C15 TbMn2 (Fd-3m): theory against experiment

Volume: calculated: r2SCAN meta-GGA 20.13 Å³/atom | lab: 18.44 Å³/atom (diffraction)